Within GGA-PBEsol, Cu2GeSTe2 (space group Imm2) is found to have a density of states N(E) averaged over approximately EF ± 0.2 eV of 0.262 states/eV per atom, a Hill-averaged shear modulus GH of 23.62 GPa, an aggregate Young's modulus Y (VRH) of 63.10 GPa, a Poisson's ratio (Voigt–Reuss–Hill average) of 0.336, a longitudinal sound speed in the polycrystalline material of 4.056 km s⁻¹ and a vt (polycrystal) of 2.016 km s⁻¹.

Within r2SCAN+D3(BJ), Cl on the Te site (Cl_Te) (site 3 of 3) in TiPt2Se3Te3 (space group P3m1) (1 of 12 replaced) (remark: doubtful: the cells may be in different spin or electronic states, so their differences needn't come from the stated change) is found to have a density of states N(E) averaged over approximately EF ± 0.4 eV of 0.359 states/eV per atom, a spin polarization near EF of 31.34 %, a total spin moment per cell of 1.43 μ_B and a largest local magnetic moment (spin contribution) of 0.565 μ_B.

tetragonal BaMoO4 was studied in MACE-MPA-0 (machine-learned potential), where its atomic volume equals 17.6 Å³ per atom. In experiments on it, the volume is 16.67 Å³/atom (298 K, diffraction).

Hf4Zr8Nb4CN15 (space group Cm) was studied in r²SCAN, where its cell parameter a equals 12.82 Å, its length of lattice vector b equals 6.419 Å and its unit-cell edge length c equals 9.068 Å.

A neutral S-on-Se antisite (next to 3 Cd and 1 Pb) in Pb3Cd3S4Se2 (space group Cm) (36-atom cell, from the pure elements) was studied in HSE06 (remark: doubtful: it includes the strain energy of another functional's geometry), where its formation energy E_f equals -0.06 eV.

Within HSE06, Ra2BiSb3O12 (space group C2) (remark: doubtful: it includes the strain energy of another functional's geometry) is found to have an excess enthalpy over a mechanical mixture of P-31m RaBi2O6 and P-31m RaSb2O6 of 2.585 meV per atom.

Within GGA-PBEsol, Au2CuSn3 (space group Cmcm) is found to have an atomic volume of 21.2 Å³ per atom.

Within v2-sregTM, the (0001) surface of Fe3Si (space group P63/mmc) (8.1 Å thick film) is found to have a net magnetic moment μ of 1.57 Bohr magnetons per atom.

Within MACE-MPA-0 (machine-learned potential), Sc2S2Se (space group Immm) is found to have an atomic volume of 22.9 Å³ per atom.

Within GGA-PBEsol, the (0001) surface of heazlewoodite (Ni3S2) (4.7 Å thick film) is found to have a density of states N(E) averaged over approximately EF ± 0.2 eV of 1.262 states/eV per atom.

Within GGA-PBEsol, a neutral Zn vacancy (V_Zn) (site 2 of 3) in ordered Mg0.25Zn0.75Cu (space group P4/mmm) (cell size N_atoms = 32) is found to have a density of states N(E) averaged over approximately EF ± 0.4 eV of 0.268 states/eV per atom.

Ta2TiNi3Al18 (space group C2) was studied in TM (remark: doubtful: it includes the strain energy of another functional's geometry), where its excess enthalpy over a mechanical mixture of C2 TiNiAl6 and C2 TaNiAl6 equals 1.011 meV per atom.

Within r2SCAN+rVV10, Pd on the Ni site (Pd_Ni) in gamma-Ni2SiO4 (1 of 8 replaced) (remark: doubtful) is found to have a total spin moment per cell of 16 μ_B.

Mo2Re2S5Te3 (space group Pm) was studied in r2SCAN+rVV10, where its density of states N(E) averaged over approximately EF ± 0.4 eV equals 0.397 states/eV per atom.

Within PBE0+SOC, Pb3SnSe4 (space group I4/mmm) is found to have a calculated maximum gap around the Fermi energy of 0.544 eV and a calculated energy gap between occupied and unoccupied states of 0.544 eV.

Within LAK, ZrSnS2Se2 (space group Cm) is found to have a calculated maximum gap around the Fermi energy of 0.472 eV and a calculated energy gap between occupied and unoccupied states of 0.472 eV.

Within HSE06, Br on the I site (Br_I) in a sheet of AcPtI (25% Br doping) (remark: doubtful) is found to have an electron affinity (EA) of 3.94 eV.

A (111)-oriented film of IrRh3 (≈11 Å thick, Ir → Pt substitution at the outermost Ir sites) was studied in r²SCAN, where its vacuum work function equals 5.25 eV.

Within r²SCAN, Ni3InBi (space group P-6m2) is found to have an atomic volume of 16.2 Å³ per atom.

Mg2Zn3STe4 (space group R3m) was studied in GGA-PBEsol (remark: without LO-TO splitting), where its highest optical phonon frequency at Γ equals 358 cm⁻¹.

Hf3Ru2Ga (space group P4/mmm) was studied in HISS, where its atomic volume equals 17.2 Å³ per atom.

The (100) surface of Sr3As2 (space group Immm) (13.7 Å thick film) was studied in WC, where its vacuum work function equals 2.97 eV.

Au4AgIn3Bi2 (space group P3m1) was studied in SG4, where its density of states N(E) averaged over approximately EF ± 0.4 eV equals 0.381 states/eV per atom.

AgCuSn (space group I4/mmm) was studied in PET-OMAD-S (machine-learned potential), where its C44 equals 0.66 GPa, its Poisson's ratio (Voigt–Reuss–Hill average) equals 0.445, its longitudinal sound speed in the polycrystalline material equals 3.337 km s⁻¹, its vt (polycrystal) equals 1.048 km s⁻¹ and its Debye temperature (elastic) equals 136.2 K.

Within HSE06, MnFe8Co3Ni4 (space group P4mm) is found to have a density of states N(E) averaged over approximately EF ± 0.4 eV of 0.453 states/eV per atom, a spin polarization near EF of -57.93 % and a largest local magnetic moment (spin contribution) of 3.436 μ_B.

A neutral Ni vacancy (V_Ni) in Hf2TiNi4Si4 (space group Immm) (cell size N_atoms = 33) was studied in HSE06, where its density of states N(E) averaged over approximately EF ± 0.4 eV equals 0.260 states/eV per atom.

Within HSE06, the (100) surface of Ba2Mn3As2O2 (space group I4/mmm) (3.9 Å thick film) (remark: not the ground state) is found to have a net magnetic moment μ of 1.54 Bohr magnetons per atom.

A neutral Hg-on-Se antisite (Hg_Se) (next to 3 Cd and 1 Hg) in PbCd2Hg2Se5 (space group P1) (30-atom supercell, referenced to the pure elements) was studied in GGA-PBEsol, where its formation energy E_f equals 2.06 eV.

The (11-20) surface of BeZn4S5 (space group R3m) (7.4 Å thick film) was studied in GAM (remark: doubtful: it includes the strain energy of another functional's geometry), where its surface energy γ equals 0.34 J m-2.

Within r²SCAN, Ge8S3SeTe4 (space group Cm) (remark: doubtful: it includes the strain energy of another functional's geometry) is found to have a formation energy per atom of -0.08 eV/atom.

The (10-10) surface of wurtzite MnSe (14.3 Å thick film) was studied in GGA-PBEsol (remark: not the ground state; doubtful: the k-mesh, or the interpolation on it, may be too coarse), where its net magnetic moment μ equals 2.47 Bohr magnetons per atom.

Within vdW-DF2, Co2NiCu2 (space group R-3m) is found to have a density of states N(E) averaged over approximately EF ± 0.2 eV of 0.864 states/eV per atom, a spin polarization near EF of -65.21 % and a largest local magnetic moment (spin contribution) of 1.623 μ_B.